Simulation summary

HfTi4Nb2N7 (R3m); DFT (r2SCAN) (remark: doubtful: it includes the strain energy of another functional's geometry); heat of formation: -1.69 eV/atom
SnZrCl8 (P2, monoclinic); DFT-LDA (remark: doubtful: it includes the strain energy of another functional's geometry); heat of formation: -1.56 eV/atom
HTaO3 (R-3c, rhombohedral); MACE-MPA-0 (machine-learned potential); heat of formation: -2.21 eV/atom
Ga3AlP4 (Cm, monoclinic); DFT (PBE) (remark: doubtful: it includes the strain energy of another functional's geometry); heat of formation: -0.43 eV/atom
h-MgO (P63/mmc); DFT (PBEsol); heat of formation: -2.76 eV/atom [experiment: MgO (Fm-3m): formation enthalpy = -601.7 kJ/mol (298 K, Kubaschewski thermochemical tables)]
AuLa (Pm-3m, cubic); vdW-DF-C09; heat of formation: -0.66 eV/atom
ZrSi5C6 (P3m1); SevenNet-0 (machine-learned potential); heat of formation: -0.20 eV/atom
Al2Ta3Ti3C4 (P3m1, trigonal); TPSS (remark: doubtful: it includes the strain energy of another functional's geometry); heat of formation: -0.80 eV/atom
LiAsSe2 (P4/mmm, tetragonal); DFT (PBEsol); heat of formation: -0.49 eV/atom
Ga2AsP (P21/m, monoclinic); PET-MAD-S 1.6 (machine-learned potential); heat of formation: -0.34 eV/atom
Ge5Sn7 (Cm); DFT (PBEsol); heat of formation: 0.07 eV/atom
Sn2Te3S (Cm, monoclinic); PBEsol+D3(BJ) (remark: doubtful: it includes the strain energy of another functional's geometry); heat of formation: -0.17 eV/atom
Sc3C2F (P-3m1, trigonal); SevenNet-0 (machine-learned potential); heat of formation: -1.42 eV/atom
CrBaSb2 (I4/mmm, tetragonal); DFT (PBE) (remark: not the ground state); heat of formation: -0.40 eV/atom
Al3Ge2 (P4/mbm, tetragonal); DFT (PBEsol) (remark: doubtful: it includes the strain energy of another functional's geometry); heat of formation: 0.13 eV/atom
In2Sb2SeTe5 (Cm, monoclinic); PET-OMAD-S (machine-learned potential); heat of formation: -0.21 eV/atom
Sr2TiRuO6 (I4/m); DFT (r2SCAN); heat of formation: -2.81 eV/atom
Sn2Ge2SeTe3 (Cm, monoclinic); TPSS (remark: doubtful: it includes the strain energy of another functional's geometry); heat of formation: -0.24 eV/atom
Cd4SSe2Te (P3m1, trigonal); DFT (PBEsol); heat of formation: -0.52 eV/atom
V2CN (P4/mmm); PET-MAD-S 1.6 (machine-learned potential); heat of formation: -0.87 eV/atom
Cu3Au-type Ni3Mn; DFT (PBE); heat of formation: -0.11 eV/atom
CoCdO2 (P4/mmm, tetragonal); DFT (PBE) (remark: not the ground state); heat of formation: -0.61 eV/atom
NbHfN2 (Cm, monoclinic); DFT (r2SCAN); heat of formation: -1.61 eV/atom
Pb5Gd2Li11 (P-3m1, trigonal); PBE+U; heat of formation: -0.29 eV/atom